Simulation summary

Formula  Symmetry  Case  Theory  Remark  Top optical phonon [cm⁻¹]  experiment
Sr2Nb2O7  C2/m  -  SevenNet-0 (machine-learned potential)  without LO-TO splitting  820  Sr2Nb2O7 (Cmc21): highest zone-centre phonon = 864.9 cm⁻¹ (300 K, Raman scattering)
TaNb7  I4/mmm  -  PET-MAD-S 1.6 (machine-learned potential)  without LO-TO splitting  190  -
LuIrAl  P-62m  -2.4% biaxial strain parallel to (0001)  PBEsol  without LO-TO splitting  341  -
UCo2Si2  P4/nmm  -  PET-OMat-S (machine-learned potential)  without LO-TO splitting  414  -
Mg3HgSSe3  Pm  -  PET-OMAD-S (machine-learned potential)  without LO-TO splitting  318  -
Co3Ti2Si  P-3m1  -  PET-OMat-S (machine-learned potential)  without LO-TO splitting  288  -
Co7Ni  Fm-3m  -  SevenNet-0 (machine-learned potential)  without LO-TO splitting  255  -
Ti5NbIr6  Immm  -  PBEsol  without LO-TO splitting  323  -
HfTa2Zn3  P4/mmm  -  HSE06  without LO-TO splitting  216  -
Ca2PbI6  P-31m  -  vdW-DF3-opt2  without LO-TO splitting  189  -
Ni2In3Bi  Fmm2  -  PET-OMat-S (machine-learned potential)  without LO-TO splitting  169  -
Ti4B2SnPb  P2/m  -  MACE-MPA-0 (machine-learned potential)  without LO-TO splitting  520  -
Fe5RhPt2  P3m1  -  MACE-MPA-0 (machine-learned potential)  without LO-TO splitting  222  -
Ag4InSn2Sb  I4/mmm  -  PET-OMat-S (machine-learned potential)  without LO-TO splitting  120  -
Fe2NiZnP  P4/mmm  -  PET-OMat-S (machine-learned potential)  not the ground state; without LO-TO splitting  566  -
In3CuO  P4/mbm  -  PBEsol  without LO-TO splitting  184  -